Simulation summary

RPA, on RPBE's structures predicts that the (0 1 0) face of ThRu (space group Cmcm) has a RPA adsorption energy of CO of -1.60 eV. hybrid DFT (HSE06) predicts that beta′-As2Te3 (space group P21/m) has a calculated smallest direct band-gap energy E_g,dir of 0.66 eV and a calculated fundamental gap including spin–orbit effects of 0.47 eV. In experiments on As2Te3 (monoclinic, C2/m), the band gap is 1.0 eV (0 K). DFT (r2SCAN) predicts that BaPdSi (space group P213) has a net spin moment of 0.00 μ_B/atom. DFT (r2SCAN) gives Heusler Fe2VSi a heat of formation of -0.37 eV atom⁻¹. r²SCAN+rVV10 gives RuSbS (space group P21/c) a crystallographic density D_x of 7.70 g cm⁻³, a ΔE vs. competing phases of -36 meV/atom and a crystal binding energy relative to isolated atoms of 4.74 eV atom⁻¹. Experiment gives it a density of 7.76 g/cm³ (arsenopyrite type, 298 K, X-ray density). DFT (r2SCAN) gives the (1 0 0) face of NaAl12 (space group I4/mmm) a γ_surf of 0.83 J m-2. hybrid DFT (HSE06) gives LaGeSbO6 (space group P312) a net spin moment of 0.00 μ_B/atom. r²SCAN+rVV10 predicts that a neutral missing indium atom (VIn) in InTaSe2 (space group P-6m2) has a vacancy-induced change in total magnetic moment of 0.00 μB. DFT (r2SCAN) gives Cd5OS4 (space group I-4m2) an electronic part of the relative permittivity at the r²SCAN level of 5.70. DFT (r2SCAN) predicts that the (1 1 0) face of NaTaSiO5 (space group C2/c) has a γ_surf of 1.16 J m-2. DFT (r2SCAN) predicts that Sc6TeO12 (space group R-3) has a crystallographic density D_x of 4.53 g cm⁻³, a ΔE vs. competing phases of -23 meV/atom and a crystal binding energy relative to isolated atoms of 6.52 eV atom⁻¹. r²SCAN+rVV10 predicts that the (10-11) face of CsNdS2 (space group P63/mmc) has a γ_surf of 0.65 J m-2. DFT (r2SCAN) gives D022 hafnium trialuminide a net spin moment of 0.00 μ_B/atom. DFT (r2SCAN) predicts that the (3 3 1) face of Sc2OsCd (space group Fm-3m) has a γ_surf of 1.54 J m-2. DFT (r2SCAN) gives TbAg8Al4 (space group I4/mmm) (remark: 4f moments left out) a net spin moment of 0.00 μ_B/atom. r²SCAN+rVV10 gives Sc3InO6 (space group R-3) a bulk modulus B of 181 GPa. DFT (r2SCAN) gives the (1 0 0) face of ZnBeGe2N4 (space group Pc) (remark: from the mean of two faces 0.6 eV apart) a semi-local DFT ionization potential (IP) of 6.27 eV and a semilocal EA of 3.16 eV. DFT (r2SCAN) predicts that the (1 2 3) face of La3Pd7Ge4 (space group Immm) has a r2SCAN-calculated energy of nondissociative adsorption of H2S of -0.73 eV. DFT (r2SCAN) gives CuIn2PS2 (space group I-4m2) a net spin moment of 0.00 μ_B/atom. DFT (LDA) predicts that FeSi-type PdGa has a crystallographic density D_x of 10.36 g cm⁻³, a ΔE vs. competing phases of -90 meV/atom and a density of states at the Fermi level of 0.26 per eV per atom. r²SCAN+rVV10 predicts that Tl2HgBr8 (space group C2/m) has a bulk modulus B of 16 GPa. DFT (r2SCAN) gives the (0001) face of La2Ni7 (space group R-3m) a work function φ of 2.73 eV. the study of a defect (r²SCAN+rVV10, against HSE06's band edges) predicts that Sb on Sn's site in Ag2CdSnSe2S2 (space group C2) has a defect formation energy E_f (E_F at midgap, most favorable chemical potentials) of 0.65 eV. hybrid DFT (HSE06) gives cubic perovskite KPaO3 a calculated smallest direct band-gap energy E_g,dir of 5.36 eV and a calculated fundamental gap including spin–orbit effects of 4.29 eV. DFT (r2SCAN) predicts that CoGaGe (space group P21/m) has a crystallographic density D_x of 7.68 g cm⁻³, a ΔE vs. competing phases of 74 meV/atom and a density of states at the Fermi level of 0.59 per eV per atom. learned potential, on a structure that it relaxed and DFT didn't predicts that the (1 1 0) face of Fe2NiB (space group I-4) (slab: large) has a H adsorption energy from a machine-learned potential (geometry optimized with that potential, not DFT) of -0.63 eV, a S adsorption energy from a machine-learned potential (geometry optimized with that potential, not DFT) of -2.33 eV and an E_ads(H) − E_ads(S) from an MLIP (MLIP-relaxed structure, no DFT relaxation) of 1.70 eV. hybrid DFT (HSE06) gives layered perovskite Sr2MoO4 (space group I4/mmm) a calculated E_gap of 0.00 eV. When Sr2MoO4 (I4/mmm) is measured, the band gap is 0 eV (a metal, no gap). r²SCAN+rVV10 gives Ge2N3H (space group Cmc21) an atomic volume of 11.4 Å³/atom. r²SCAN+rVV10 gives C4N5S3 (space group P-1) a heat of formation of 0.34 eV atom⁻¹. DFT (r2SCAN) gives a neutral missing tellurium atom (VTe) in Cu2HgSnTeS3 (space group Cm) (under tellurium-rich conditions) an E_form of 1.00 eV. DFT (r2SCAN) predicts that the (110) surface of Ni2TiSn (space group Fm-3m) (remark: on (110), with the saddle 0.43 eV below the gas) has a r2SCAN activation energy for NH3 dissociation from the gas phase of 0.00 eV. DFT (r2SCAN) predicts that CuCd2GaS4 (space group Cm) has a bulk modulus B of 64 GPa.